First-principles data

| formula | symmetry | system | theory | remark | V/N [Å3/atom] | measured |
|---|---|---|---|---|---|---|
| Ga3AlBAs5 | R3m | - | PET-OMAD-S (machine-learned potential) | - | 20.9 | - |
| SnGe<sub>2</sub>SSe<sub>5</sub> | Cm | +2.4% equibiaxial strain in (001) | HSE06+D3 | - | 24.6 | - |
| W<sub>4</sub>SeTe<sub>7</sub> | Pm | uniaxial strain ε = +0.8% along [100] | r2SCAN+rVV10 | - | 25.4 | - |
| V<sub>2</sub>MoGe<sub>2</sub> | P4/mbm | +2% equibiaxial strain in (110) | SevenNet-l3i5 (machine-learned potential) | doubtful: it relaxed to a cell whose proportions differ from the given one's by over 8% | 15.0 | - |
| C<sub>4</sub>H<sub>8</sub>N<sub>2</sub>O<sub>4</sub> | C2/m | - | r2SCAN+D3(BJ) | - | 9.1 | volume = 9.35 Å³/atom (diffraction) |
| Ga<sub>7</sub>N<sub>2</sub>P<sub>3</sub>As<sub>2</sub> | R3m | - | DFT (PBEsol) | - | 18.2 | - |
| In<sub>4</sub>GeP<sub>2</sub>Te | I-42m | - | HSE06 hybrid DFT | - | 29.0 | - |
| CS<sub>2</sub> | Cmce | - | r2SCAN+D4 | - | 26.1 | - |
| Y<sub>2</sub>RuCo<sub>3</sub> | R-3m | - | PET-OMat-S (machine-learned potential) | - | 15.9 | - |
| C14 TaCr<sub>2</sub> | - | - | MACE-MPA-0 (machine-learned potential) | - | 14.0 | volume = 14.11 Å³/atom (diffraction) |
| LaCN<sub>2</sub>Cl | P2<sub>1</sub>/m | - | DFT (PBEsol) | - | 15.5 | volume = 15.92 Å³/atom (diffraction) |
| TiAl3-type VPt<sub>3</sub> | - | +2.4% equibiaxial strain in (001) | DFT (PBEsol) | - | 14.7 | unstrained VPt3 (I4/mmm): volume = 14.58 Å³/atom (diffraction) |
| Mg4Zn3CdSe8 | C2 | +1.5% uniaxial strain along [001] | r2SCAN meta-GGA | - | 25.3 | - |
| Sr<sub>2</sub>ZrAu<sub>3</sub>Sb<sub>4</sub> | P-4m2 | - | HSE06 hybrid DFT | - | 26.1 | - |
| Mg<sub>2</sub>ZnHgSSe<sub>3</sub> | Pm | - | DFT (PBEsol) | - | 24.9 | - |
| Nb2MoCo | P4/mmm | - | r2SCAN meta-GGA | - | 15.7 | - |